GGA-PBE predicts that scandium indium gallium nitride (ScInGaN3) in P3m1 (+2.25% uniaxial deformation along [1-100], cell otherwise fixed) (remark: doubtful) has a static dielectric constant of 14.2.

PET-OMAD-S (machine-learned potential) gives silver copper selenide (AgCuSe) in P4/nmm a lowest optical phonon at the zone centre (negative if imaginary) of 46.11 cm⁻¹.

r²SCAN gives gallium antimonide (GaSb) in I-4m2 (1.5 GPa) a volume of 22.9 Å³/atom.

GGA-PBEsol predicts that a sheet of niobium molybdenum selenide (NbMoSe4) has a work function of 5.52 eV.

GGA-PBE gives a sheet of Sb2S3 (+2% in-plane biaxial strain) an energy relative to the unstrained cell of 2.517 meV/atom and a mean in-plane stress, positive in tension of 0.893 N/m.

MACE-MPA-0 (machine-learned potential) predicts that cadmium zinc oxide (CdZn5O6) in Cm has a volume of 13.1 Å³/atom.

r²SCAN predicts that a sheet of MgSnS2 (+4% uniaxial strain along a shortest lattice vector, other dimensions held) (remark: doubtful) has a hole mass (harmonic mean over directions) of 1.270 m_e.

PET-OMat-S (machine-learned potential) gives CoPtGeSi in Pm a bulk modulus of 161 GPa.

GGA-PBEsol predicts that TiGeSi in Pmc2_1 has a formation energy of -0.50 eV/atom.

r²SCAN gives TaNb3N4 in Pm (-0.5% uniaxial strain along [010]) a density of states within about 0.2 eV of the Fermi level of 0.272 states/eV per atom.

GGA-PBE gives cadmium zinc telluride (CdZnTe2) in P3m1 an elastic constant C13 of 23.41 GPa, an elastic constant C33 of 75.11 GPa, an elastic constant C44 of 13.74 GPa, a Poisson's ratio (Hill average) of 0.324, a longitudinal speed of sound in a polycrystal of 3.288 km/s and a transverse speed of sound in a polycrystal of 1.677 km/s.

SCAN predicts that HfRhGe in P-62m (at 2 GPa) has a density of states within about 0.2 eV of the Fermi level of 0.571 states/eV per atom.

optB88-vdW predicts that La2Ru3Pt3B4 in P6/mmm (-3% biaxial strain in the (10-10) plane) has a density of states within about 0.4 eV of the Fermi level of 0.413 states/eV per atom.

As measured, unstrained CdSiP2 (chalcopyrite, I-42d) has a band gap of 2.2 eV (298 K). HSE06@PBE predicts that CdSiP2 in I-42d (lattice parameters set to CdGeP2 values) has a computed band gap of 2.21 eV.

MACE-MPA-0 (machine-learned potential) predicts that the Mo-Ru-Ag compound Mo2Ru3Ag3 in Amm2 (remark: without LO-TO splitting) has a highest zone-center phonon of 192 cm-1.

When HfO2 (hafnia) is measured, the formation enthalpy is -1113 kJ/mol, or -3.8457 eV/atom (298.15 K). SCAN gives hafnium oxide (HfO2) in C2/m (remark: doubtful: it includes the strain energy of another functional's geometry) a formation energy of -3.85 eV/atom.

GGA-PBE predicts that the Sc-Fe-In-Al compound Sc4Fe2InAl in Pmmm (biaxially strained by -1.2% in the (010) plane) has a lattice constant a of 3.178 Å, a lattice constant b of 6.487 Å, a lattice constant c of 6.918 Å, a density of 5.045 g/cm³, a mean distance to the nearest neighbour of 2.774 Å and a shortest distance from Fe to its first shell of neighbours of 2.686 Å.

GGA-PBE predicts that RbCa2AsSe in I-4m2 (remark: without LO-TO splitting) has a highest zone-center phonon of 236 cm-1.

When C (Fd-3m) is measured, the band gap is 5.47 eV (diamond, undoped). HSE gives diamond (C) a computed band gap of 5.33 eV.

GGA-PBE predicts that ZrHfN2 in P4/mmm has a density of states within about 0.2 eV of the Fermi level of 0.311 states/eV per atom and a mean Fermi velocity of 10.13 10⁵ m/s.

rev-vdW-DF2 predicts that GeBi2Sb2Te7 in P3m1 has a computed band gap of 0.25 eV.

In the lab, unstrained Ta2O5 (Amm2) shows a band gap of 4.0 eV (powder, diffuse reflectance). GGA-PBEsol predicts that tantalum oxide (Ta2O5) in Pmmn (biaxially strained by -2% in the (100) plane) has a computed band gap of 2.08 eV.

MACE-MPA-0 (machine-learned potential) predicts that YTlSSe in R3m has a lowest optical phonon at the zone centre (negative if imaginary) of 42.17 cm⁻¹.

PBE+D3(BJ) gives indium gallium phosphide (InGaP2) in P3m1 a formation energy of -0.28 eV/atom.